DFT results

When ordered K0.5Li0.5NbSe3 [R3, no. 146] is calculated with DFT-LDA, the E_f is -0.89 eV atom⁻¹.
We ran MACE-MPA-0 (machine-learned potential) on LiCu2SbSe4 [I-42m] and found that its K_0 is 39 GPa.
When Fe3Ge (P63/mmc) is measured, the ordered moment is 2 μB (hexagonal kagome, Mn3Sn type, for Fe). We ran HSE06 hybrid DFT on D019 Fe3Ge [P6_3/mmc, no. 194] and found that its electronic DOS in a window of about ±0.2 eV centered on the Fermi energy is 0.320 states/eV per atom, its DOS spin polarization near E_F is -39.08 % and its maximum local spin moment is 3.095 μ_B.
When Mn2RuAuSb2 [P-4m2, no. 115] (+3% uniaxial strain along [110], other dimensions held) is calculated with DFT (PBEsol), the ⟨d_NN⟩ is 2.645 angstrom, the min. Sb–1NN distance is 2.617 angstrom and the largest Sb–ligand distance in the first coordination shell is 3.326 angstrom.
When Ti3MoIr4 [R-3m] is calculated with MACE-MPA-0 (machine-learned potential), the E_f is -0.57 eV atom⁻¹.
When ordered Cd0.5Hg0.5S0.5Se0.5 [P3m1, no. 156] (-0.8% biaxial strain in the (0001) plane) is calculated with Stillinger-Weber (force field), the E(ε) − E(0) is 1.172 meV per atom and the mean in-plane stress σ_∥ (positive = tensile) is -0.896 GPa.
When Cu2ZnIn2Se5 [Cm] (on the lattice of Cu2CdIn2Se5) is calculated with r2SCAN meta-GGA, the G_H is 24.31 GPa, the polycrystalline Young's modulus (Hill) is 62.51 GPa, the Poisson's ratio (Voigt–Reuss–Hill average) is 0.286, the longitudinal acoustic velocity (polycrystalline average) is 3.896 km s⁻¹, the isotropic aggregate V_S is 2.133 km s⁻¹ and the Debye temperature Θ_D from the average sound velocity is 240.9 K.
When I3F [Cmc21] is calculated with r²SCAN+D3(BJ), the calculated direct gap E_g,dir is 1.595 eV.
We ran M05 on LaCu2BiO2Se2 [Cmm2, no. 35] and found that its photon energy at which the absorption coefficient reaches 10 μm⁻¹ is 3.439 eV, its R at 589 nm is 22.95 %, its RI at 589 nm is 2.839, its 589 nm extinction coefficient is 0.000, its RI at 193 nm is 2.740 and its 193 nm extinction coefficient is 1.140.
Experiment gives unstrained AgGaS2 (I-42d) a band gap of 2.7 eV (77 K, photoluminescence excitation). We ran r²SCAN0 on chalcopyrite AgGaS2 [I-42d] (+2.4% biaxial strain in the (100) plane) and found that its calculated E_gap is 3.13 eV.
We ran r2SCAN meta-GGA on Ag8Ni [I4/mmm, no. 139] (+1.5% biaxial strain in the (001) plane) and found that its a-axis length is 8.742 angstrom, its c is 3.909 angstrom, its density is 10.25 g/cm3, its ⟨d_NN⟩ is 2.804 angstrom, its min. Ag–1NN distance is 2.791 angstrom and its largest Ag–ligand distance in the first coordination shell is 2.990 angstrom.
When Cs6BiSbTe6 [R3m, no. 160] is calculated with TASK, the photon energy at which the absorption coefficient reaches 10 μm⁻¹ is 2.817 eV, the R at 589 nm is 14.99 %, the RI at 589 nm is 2.264, the 589 nm extinction coefficient is 0.004, the RI at 193 nm is 2.104 and the 193 nm extinction coefficient is 1.133.
We ran r2SCAN meta-GGA on Zr8Ru3Zn [P4/mmm, no. 123] and found that its electronic DOS in a window of about ±0.4 eV centered on the Fermi energy is 0.813 states/eV per atom, its G_H is 59.80 GPa, its polycrystalline Young's modulus (Hill) is 155.8 GPa, its C11 is 244.8 GPa, its C12 is 81.97 GPa and its C13 is 91.69 GPa.
When C4H7BrINSe2 [Cc, no. 9] is calculated with HSE06 hybrid DFT, the E_f is -0.11 eV atom⁻¹.
In the lab, Si3N4 (Fd-3m) shows a band gap of 5.05 eV (γ, spinel, direct). We ran DFT (PBEsol) on gamma-Si3N4 [Fd-3m] and found that its calculated E_gap is 3.28 eV.
When TaTi4S6Se4 [P3m1, no. 156] is calculated with vdW-DF-cx (remark: doubtful: it includes the strain energy of another functional's geometry), the E_f is -1.36 eV atom⁻¹.